| Formula | Space group | Case | Theory | Remark | Result | experimental value |
|---|---|---|---|---|---|---|
| MoB2 | P6/mmm | on the lattice of MnB2 | PBEsol | - | N(E) within ~0.4 eV of E_F 0.389 states/eV per atom | - |
| Al2B3N5 | Cm | -3% biaxial strain in the (001) plane | PBE | - | strain energy 29.01 meV atom⁻¹; average in-plane stress (tensile positive) -17.38 GPa | - |
| gallium aluminum oxide GaAlO3 | No. 155 | -2.4% biaxial strain parallel to (10-10) | r2SCAN | - | theoretical E_g (direct) 5.302 eV | GaAlO3 (alloy, R-3c): band gap = 6.45 eV (film, XPS energy-loss onset) |
| rhenium molybdenum oxide Re3MoO12 | No. 123 | - | PET-OMat-S (machine-learned potential) | without LO-TO splitting | highest Γ-point phonon frequency 1040 cm-1 | - |
| Ni-Pd compound Ni2Pd | No. 164 | - | SevenNet-l3i5 (machine-learned potential) | - | V/N 12.7 Å^3/atom | - |
| scandium iron sulfide ScFeS3 | No. 221 | - | SevenNet-0 (machine-learned potential) | - | V/N 16.3 Å^3/atom | - |
| Ir3LaGeSi | No. 194 | - | RPBE | - | N(E) within ~0.4 eV of E_F 0.284 states/eV per atom | - |
| ZrSi | Fm-3m | - | r2SCAN | - | N(E) within ~0.2 eV of E_F 0.219 states/eV per atom; average Fermi velocity 4.658 10⁵ m/s; polycrystalline shear modulus in the Voigt-Reuss-Hill approximation 49.99 GPa; polycrystalline Young's modulus (Hill) 131.1 GPa; energy per atom referenced to the Pnma structure 230.3 meV atom⁻¹; VRH Poisson's ratio 0.312 | - |
| cobalt gold antimonide CoAuSb4 | No. 12 | - | rev-vdW-DF2 | - | N(E) within ~0.2 eV of E_F 0.565 states/eV per atom | - |
| NbCrCN | No. 160 | - | revTPSS | doubtful: it includes the strain energy of another functional's geometry | formation energy per atom -0.56 eV/atom | - |
| TaRh2CuAl8 | Cmmm | - | PW91 | - | N(E) within ~0.4 eV of E_F 0.406 states/eV per atom | - |
| calcium silver gallium antimonide CaAgGaSb2 | No. 156 | +2% biaxial strain parallel to (0001) | PW91 | - | N(E) within ~0.2 eV of E_F 0.289 states/eV per atom | - |
| hafnium zirconium tin sulfide HfZr2SnS8 | No. 82 | - | r2SCAN | - | theoretical bandgap 1.21 eV | - |
| L10 NiFe | P4/mmm | +3.6% shear strain between [110] and [001] | WC | - | total magnetic moment per atom 1.57 μB/atom | unstrained Fe0.5Ni0.5 (alloy, Fm-3m): saturation moment per atom = 1.69 μB (experimental value quoted from Swartzendruber et al.) |
| ordered NiGe0.5Si0.5 | No. 26 | - | SevenNet-l3i5 (machine-learned potential) | - | V/N 12.8 Å^3/atom | - |
| Sn3Si4C3Ge4 | No. 160 | at p = 6 GPa | rVV10 | - | N(E) within ~0.4 eV of E_F 0.302 states/eV per atom | - |
| tantalum niobium nitride TaNb5N6 | No. 189 | +0.8% biaxial strain parallel to (0001) | CHGNet 0.3.0 (machine-learned potential) | - | strain energy 0.637 meV atom⁻¹; average in-plane stress (tensile positive) 1.195 GPa | - |
| Li3NaH8N4 | No. 82 | - | PBEsol | - | length of lattice vector a 4.960 angstrom; cell length c 11.47 angstrom; theoretical density 1.270 g/cm^3; ⟨d_NN⟩ 1.315 angstrom | a = 5.072, c = 11.478 Å (X-ray diffraction) |
| zirconium tin sulfide ZrSnS4 | - | 2D sheet, +3% in-plane uniaxial strain perpendicular to the shortest lattice vector, other dimensions fixed | HSE06@PBE | - | theoretical bandgap 1.06 eV | - |
| Co3FeGe2O8 | No. 12 | - | PBE+U | - | V/N 10.9 Å^3/atom | - |
| hexagonal-diamond Ge | - | -0.75% biaxial strain parallel to (0001) | PBEsol | - | lowest ω_opt(Γ) (< 0 if imaginary) 47.74 cm-1 | - |
| Fe2Co4InSi | R-3m | - | PBEsol | - | theoretical bandgap 0.00 eV | - |
| ZrHf3Si2Ge2 | Pm | - | PBEsol | - | N(E) within ~0.2 eV of E_F 0.262 states/eV per atom | - |
| AgCu2Al2 | R3m | - | vdW-DF-cx | - | theoretical bandgap 0.00 eV | - |